Simulation summary

As measured, Ca4IrO6 (R-3c) has an ordered moment of 0.42 μB (for Ir, taking the moments' arrangement from a calculation, at 4 K, by neutron diffraction, on a powder). At the sX-LDA level, calcium iridium oxide (Ca4IrO6) [R-3c] shows a calculated maximum gap around the Fermi energy of 2.244 eV, a calculated gap between the highest occupied and lowest unoccupied levels of 1.094 eV and a maximum local spin moment of 0.788 μ_B. At the LDA level, the (110) surface of TaNbWMo [P4mm] (9.0 Å film) shows a density of states within about 0.2 eV of the Fermi energy of 0.912 states/eV per atom. According to PBEsol, a neutral Cu vacancy (site 1 of 2) in YPd6Cu6 [C2/m] (26-atom cell, from the pure elements) has a formation energy of 1.36 eV. At the SG4 level, a neutral zinc-site vacancy in Ni-Zn-Al compound NiZn2Al6 [P31m] (27 atoms/cell) shows a density of states within about 0.4 eV of the Fermi energy of 0.371 states/eV per atom.